[revPBE+D3] scheelite-type CaMoO4: static relative permittivity = 11.7 [experiment: static permittivity = 10.79]
[DFT-r2SCAN] Ca3Ga3TaSi2O14 in #150: cohesive energy = 6.00 eV atom⁻¹
[optB86b-vdW] Ru2VGe in Fm-3m: m_spin(V) = 0.96 μ_B
[r2SCAN+D4] zinc-blende GaP (remark: without LO-TO splitting): ω_max(Γ) = 365 cm^-1 [experiment: highest zone-centre phonon = 364.8 cm⁻¹ (far-infrared ellipsometry)]
[DFT-PBEsol] rock-salt NaCl in #225: longitudinal sound velocity = 4.58 km s⁻¹, S-wave velocity V_S = 2.63 km s⁻¹, θ_D = 308 K [experiment: longitudinal speed of sound = 4.5 km/s (halite, isotropic polycrystalline average), transverse speed of sound = 2.58 km/s (halite, 298 K, isotropic average from elastic moduli), Debye temperature = 320 K (near absolute zero)]
[PBE0] C15 LaRu2 in Fd-3m: m_spin(La) = 0.00 μ_B, m_spin(Ru) = 0.00 μ_B
[revPBE] NaCl-type LiH: K_0 = 34 GPa [experiment: bulk modulus = 35.7 GPa (NaCl structure)]
[HSE06+D3] chalcopyrite AgGaSe2 in I-42d (remark: of the electrons alone, at long wavelengths): index of refraction (n) = 2.63, optical birefringence = 0.0391 [experiment: refractive index = 2.8 (chalcopyrite), size of the birefringence = 0.033 (at 10600 nm)]
[DFT-PBEsol] RbSb in P212121: formation energy from the elements = -0.42 eV atom⁻¹ [experiment: formation enthalpy = -100 kJ/mol (298.15 K, National Bureau of Standards selected value)]
[vdW-DF-cx] chalcopyrite AgGaS2 in #122: computed E_gap = 0.96 eV [experiment: band gap = 2.73 eV (direct)]
[HSE06+D3] anti-ReO3 Cu3N: formation energy from the elements = 0.33 eV atom⁻¹ [experiment: formation enthalpy = 17.8 kcal/mol, or 0.193 eV/atom (298 K)]
[r2SCAN+D4] W5B21 in #176: lattice constant a = 8.949 Å, cell parameter along the c axis = 6.329 Å
[r2SCAN0] Pb2O3 in #14: computed E_gap = 3.03 eV
[PBE0] zinc-blende BeSe in #216: computed E_g (direct) = 6.11 eV [experiment: smallest direct gap = 5.5 eV (zincblende, direct gap at zone centre)]
[MS2] Cs2HgSn3S8 in #19: formation energy from the elements = -0.68 eV atom⁻¹
[SCAN] K2O2 in #64: computed E_g (direct) = 3.05 eV
[PBE+D3] LuCd4O(BO3)3 in #8: lattice constant a = 7.956 Å, unit-cell edge length b = 15.802 Å, cell parameter along the c axis = 3.459 Å, β = 99.74 deg
[revPBE+D3] 1:2 ordered perovskite Ba3MgTa2O9 (remark: of the electrons alone, at long wavelengths): index of refraction (n) = 2.13, optical birefringence = 0.0267
[revPBE] EuPd2Si2 in I4/mmm: cell volume per atom = 18.3 A^3/atom
[B3LYP] green phase BaY2CuO5: computed E_gap = 3.66 eV
[DFT-PBE] CsGeB3O7 in #33: formation energy from the elements = -2.23 eV atom⁻¹
[r2SCAN0] MnGeP2 in I-42d: lattice constant a = 5.649 Å, cell parameter along the c axis = 10.569 Å
[revPBE+D3] zinc-blende CdTe in #216: formation energy from the elements = -0.29 eV atom⁻¹ [experiment: formation enthalpy = -24.3 kcal/mol (298 K)]
[DFT-PBE] Rb3Nb2AsSe11 in Cc: lattice constant a = 15.416 Å, unit-cell edge length b = 13.921 Å, cell parameter along the c axis = 10.214 Å, β = 98.19 deg
[DFT-HSE06] α-Na3AlF6: computed E_g (direct) = 9.18 eV
[PBE0] Ba(IO3)2·H2O in #15: computed E_g (direct) = 6.15 eV
[r2SCANh] L12 PdAu3: cell volume per atom = 16.8 A^3/atom
[B3LYP] KEuPSe4 in #11: computed E_gap = 2.15 eV [experiment: optical gap = 1.88 eV (at an unstated temperature)]
[DFT-PBE] LaVO4 in #14: formation energy from the elements = -3.02 eV atom⁻¹
[PET-OMAD, harmonic, on a structure that the potential relaxed and DFT didn't] portlandite Ca(OH)2 (remark: without LO-TO splitting): ω_max(Γ) = 3665 cm^-1 [experiment: highest zone-centre phonon = 3620 cm⁻¹ (Raman spectroscopy)]
[PBE+D3] Rb2TeI6 in #225: cell volume per atom = 43.0 A^3/atom
[G0W0 from HSE06] calcite-type VBO3 in #167, on the r2SCAN+U structure: computed E_g (direct) = 3.66 eV